Task: estimate the HSE06+D3(BJ) result for monoclinic C2H8N4O3 (P21/c) (P = 2 GPa).
Answer: conduction-band effective mass 3.15 mₑ

Task: estimate the DFT (r2SCAN) result for orthorhombic VCr2AlB4 (Pmmm).
Answer: atomic volume 8.7 Å3/atom

Q: What does rVV10 give for tetragonal Zr4Ti4ZnAg3 (I4mm)?
A: The atomic volume is 19.3 Å3/atom.

Task: estimate the PET-OMat-S (machine-learned potential) result for monoclinic CsK2TlCl4 (P2/m) (remark: without LO-TO splitting).
Answer: top zone-centre optical mode 147 1/cm

Q: What does SCAN give for monoclinic ScAg2SbS4 (P2/m)?
A: The calculated E_gap is 0.46 eV.

Task: estimate the HSEsol+SOC result for Sr2ZrTaO6 (Fm-3m).
Answer: atomic volume 13.3 Å3/atom

Q: What does DFT-PBEsol give for hexagonal AgAlO2 (silver aluminate) (P63/mmc) (+6.75% shear deformation between [0001] and [11-20])?
A: The conduction-band effective mass is 0.49 mₑ.

Task: estimate the DFT (r2SCAN) result for orthorhombic Zn4N2Se (Cmcm).
Answer: calculated E_gap 0.00 eV

Task: estimate the DFT (r2SCAN) result for orthorhombic ZrCoNi (Cmcm).
Answer: bulk modulus B 182 GPa

Q: What does BEEF-vdW give for hexagonal ScTaZr6 (P-6m2)?
A: The formation energy is 0.05 eV atom⁻¹.

Task: estimate the DFT-PBEsol result for tetragonal Y2MgAl (P4/mmm).
Answer: C13 46.49 GPa, C33 70.22 GPa, C44 59.03 GPa, Poisson's ratio (Voigt–Reuss–Hill average) 0.252, longitudinal sound speed in the polycrystalline material 5.042 km/s and S-wave velocity of the polycrystalline material 2.902 km/s

Q: What does DFT-PBEsol give for monoclinic Co2PdPtMn8 (C2/m) (remark: doubtful)?
A: The density of electronic states g(E) within roughly 0.4 eV on either side of the Fermi level is 1.049 states/eV per atom, the near-EF spin polarization is -0.51 % and the largest atomic spin magnetic moment is 2.200 μ_B.

Task: estimate the BLYP result for orthorhombic Ba2MgBi2 (Cmc21).
Answer: conduction-band effective mass 0.09 mₑ

Task: estimate the DFT-PBEsol result for GeSiCSn (I212121).
Answer: hole eff. mass (directional harmonic avg.) 0.211 mₑ

Q: What does PBE+U give for monoclinic Mn3Ga2VO8 (C2/m)?
A: The formation energy is -2.18 eV atom⁻¹.

Task: estimate the vdW-DF2 result for Mg2Pt9Ir (P4/mmm) (remark: doubtful: it includes the strain energy of another functional's geometry).
Answer: formation energy -0.25 eV atom⁻¹

Task: estimate the DFT-PBEsol result for cubic InZrN2 (Fd-3m).
Answer: calculated E_gap 0.00 eV

Q: What does HSE06+D3(BJ) give for CuC2N3 (Cmcm)?
A: The conduction-band effective mass is 0.38 mₑ.

Q: What does DFT (r2SCAN) give for monoclinic Ta4Mo3 (C2/m) ((001)-plane biaxial strain: -1%)?
A: The density of electronic states g(E) within roughly 0.2 eV on either side of the Fermi level is 0.684 states/eV per atom, the strain energy is 4.069 meV/atom and the half-trace of the in-plane stress tensor (compression negative) is -3.693 GPa.

Q: What does rVV10 give for monoclinic C6N6O3 (P21) (P = 2 GPa)?
A: The conduction-band effective mass is 2.12 mₑ.

Task: estimate the hybrid DFT (HSE06) result for tetragonal MgLaIrGe2 (I-4m2) ([001] axis strained uniaxially by +1.2%).
Answer: atomic volume 19.6 Å3/atom

Task: estimate the DFT-PBEsol result for MgNb2O6 (P-31m).
Answer: atomic volume 11.6 Å3/atom
In the lab, MgNb2O6 (Pbcn) shows a volume of 11.31 Å³/atom (diffraction).

Q: What does rev-vdW-DF2 give for SrCaPd2Sn4Si2 (C2) (remark: doubtful: it includes the strain energy of another functional's geometry)?
A: The formation energy is -0.36 eV atom⁻¹.

Q: What does PET-MAD-S 1.6 (machine-learned potential) give for tetragonal BeAg2F4 (I-42m)?
A: The lowest zone-centre optic mode frequency (negative when imaginary) is -39.39 1/cm.